Computed values

Calculations on CuZn2AlS4 (Pnma, No. 62) with r²SCAN+rVV10 yield a calculated band gap of 2.29 eV.
Calculations on H-LaBO3 (P21/m) with hybrid DFT (HSE06) yield a calculated band gap of 6.26 eV.
Calculations on V2Mo2O11 (P-1, No. 2) with hybrid DFT (HSE06) yield a calculated band gap of 2.50 eV.
Calculations on Y2O2ICl (P4mm) with hybrid DFT (HSE06) yield a calculated band gap of 4.58 eV.
With hybrid DFT (HSE06), we obtain for Be9Te6Se2Br2 (Cmm2, No. 35) a calculated band gap of 2.89 eV.
Calculations on TlLuS2 (R-3m) with hybrid DFT (HSE06) yield a calculated band gap of 1.72 eV.
With hybrid DFT (HSE06), we obtain for BiICl2 (C2/m) a calculated band gap of 3.27 eV.
With hybrid DFT (HSE06), we obtain for CsBa2Br5 (P2_1/c, No. 14) a calculated band gap of 5.63 eV.
Calculations on CaMg2S3 (P-3m1) with hybrid DFT (HSE06) yield a calculated band gap of 3.85 eV.
With hybrid DFT (HSE06), we obtain for Y2CrO6 (I-42m) a calculated band gap of 3.69 eV.
Calculations on cubic PbZrO3 (Pm-3m, No. 221) with hybrid DFT (HSE06) yield a calculated band gap of 3.48 eV.
With hybrid DFT (HSE06), we obtain for Ba2CdAs2 (Cmc2_1, No. 36) a calculated band gap of 1.02 eV.
With hybrid DFT (HSE06), we obtain for NaYS2 (R-3m, No. 166) a calculated band gap of 3.26 eV. As measured, NaYS2 (R-3m) has a band gap of 4.01 eV (doped, band edge in photoluminescence excitation).
Calculations on NaScO2 (Fd-3m, No. 227) with evGW0 yield a calculated band gap of 6.89 eV.
Calculations on K2ZnF4 (I4/mmm, No. 139) with r²SCAN+rVV10 yield a calculated band gap of 5.04 eV.
Calculations on Cu2RhSn (F-43m, No. 216) with DFT (r2SCAN) yield a calculated band gap of 0.00 eV.
With r²SCAN+rVV10, we obtain for K3SbI (C2/m, No. 12) a calculated band gap of 0.33 eV.
With hybrid DFT (HSE06), we obtain for tetragonal BiOBr (P4/nmm, No. 129) a calculated band gap of 3.08 eV. Experiment gives BiOBr (P4/nmm) a band gap of 2.75 eV.
Calculations on La2Pt6H (Fm-3m, No. 225) (spin polarization neglected) with DFT (r2SCAN) yield a calculated band gap of 0.00 eV.
With hybrid DFT (HSE06), we obtain for SrLaGaO4 (I4mm, No. 107) a calculated band gap of 4.83 eV.
Calculations on EuNi2Si2 (I4/mmm, No. 139) with DFT (r2SCAN) yield a calculated band gap of 0.00 eV.
With hybrid DFT (HSE06), we obtain for Na2GeTeO6 (R3, No. 146) a calculated band gap of 4.94 eV.
With hybrid DFT (HSE06), we obtain for Li2CaGeO4 (I-42m, No. 121) a calculated band gap of 6.18 eV.
With hybrid DFT (HSE06), we obtain for NaYPo2 (R-3m) a calculated band gap of 1.54 eV.
With r²SCAN+rVV10, we obtain for ZrGeTe3 (R3m) a calculated band gap of 0.00 eV.
With hybrid DFT (HSE06), we obtain for MgSeO3 (R-3, No. 148) a calculated band gap of 5.38 eV.
Calculations on K2NaScBr6 (R3, No. 146) with hybrid DFT (HSE06) yield a calculated band gap of 4.75 eV.
With DFT (r2SCAN), we obtain for Ba2Pd2As (Immm) a calculated band gap of 0.00 eV.
With hybrid DFT (HSE06), we obtain for BaGa2H2 (P-3m1, No. 164) a calculated band gap of 0.00 eV.
With hybrid DFT (HSE06), we obtain for ordered Ga0.8Al0.2As (Cmc2_1, No. 36) a calculated band gap of 1.75 eV. Experiment gives Ga0.8Al0.2As (alloy, F-43m) a band gap of 1.76 eV (film, low temperature, -400 mV bias, photocurrent onset).
Calculations on rhombohedral LaOF with hybrid DFT (HSE06) yield a calculated band gap of 5.85 eV.
Calculations on Cu2SiSe3 (Cc, No. 9) with hybrid DFT (HSE06) yield a calculated band gap of 1.05 eV.